DFT results

Crystal	Symmetry	Functional	Remark	Second-order elastic constant C33 [GPa]	Second-order elastic constant C44 [GPa]	Second-order elastic constant C66 [GPa]	measured
otavite (CdCO3)	R-3c	HSEsol	-	112	37.5	49.1	-
chalcopyrite AgGaS2	I-42d	LAK	-	75.1	30.1	32.6	C33 75.8 GPa (tetragonal, single crystal, 298 K), C44 24.9 GPa (average of published measurements), C66 30.8 GPa (chalcopyrite, Brillouin scattering)
delafossite CrCuO2	-	vdW-DF3-opt2	-	477	32.4	58.4	C33 470 GPa (experimental value quoted from Aktas et al.)
orthorhombic BaV2O6·H2O	P212121	BLYP	it relaxed far from the starting structure	18.5	8.4	19.6	-
CsCl-type ZnTm	-	PBE+D3	-	102	52.7	52.7	C44 52.2 GPa (300 K)
B2 MgAg	Pm-3m	optB88-vdW	-	85.0	46.8	46.8	C44 47.55 GPa (single crystal, 300 K, ultrasonic pulse-echo)
chalcopyrite GaCuS2	I-42d	BEEF-vdW	-	98.2	46.9	48.5	-
tetragonal VTbO4	I41/amd	rVV10	-	300	44.3	15.7	C66 13.1 GPa
Ta4AlC3	P63/mmc	PBE	-	415	140	162	-
diaspore (AlO2H)	Pnma	r²SCAN+D3	-	268	101	135	-
CuSiO3·H2O dioptase	-	rVV10	-	157	38.5	38.0	-
orthorhombic Zn2Ca	Imma	OFR2	-	77.2	25.6	19.2	-
ErPdSb	F-43m	BEEF-vdW	-	132	46.1	46.1	-
orthorhombic Mn2SiO4	Pnma	PBE+U	-	224	46.3	36.2	-
cubic TaKO3	Pm-3m	HSE06	-	466	110	110	C44 109 GPa (cubic, single crystal, 298 K)
smithsonite (ZnCO3)	R-3c	revPBE+D3	-	146	41.8	65.9	-
orthorhombic Mg10Si3O18H4	Pnn2	RPBE	-	242	72.5	71.3	-
B2 TiCo	Pm-3m	PBE	-	259	68.2	68.2	C44 68 GPa (rectangular parallelepiped resonance)
ScAlO3 perovskite	Pnma	rev-vdW-DF2	-	386	118	156	-
filled skutterudite Fe4PrP12	-	PBE+D3	-	352	120	120	-
C49 ZrSi2	-	PBE	-	276	104	108	-
C14 Cr2Ti	P63/mmc	r2SCAN	-	308	58.1	92.1	-
sylvanite (AuAgTe4)	-	vdW-DF2	-	56.7	10.2	15.5	-
rhombohedral K2CaC2O6	R-3m	PBEsol	-	50.6	13.5	41.1	-
A15 Mo3Si	Pm-3n	PBEsol	-	503	119	119	C44 130 GPa (single crystal, nanoindentation)
Pb4FeSb6S14	P21/c	PBE0	-	40.7	17.8	9.7	-
rock-salt BaO	-	LAK	-	127	35.9	35.9	C44 33.7 GPa (experimental value quoted from Madelung's handbook)
monoclinic LiN3	C2/m	AM05	-	137	1.4	15.1	-
B20 CoSi	P213	optB86b-vdW	-	375	122	122	C44 118.5 GPa (single crystal, 6.5 K, sound velocities)
Co2SiO4	Pnma	HSEsol	-	324	72.5	57.8	-
tetragonal IrEuGe3	I4mm	revPBE+D3	-	176	43.5	46.4	-
InNbO4	P2/c	r²SCAN+D3	-	297	70.0	63.2	-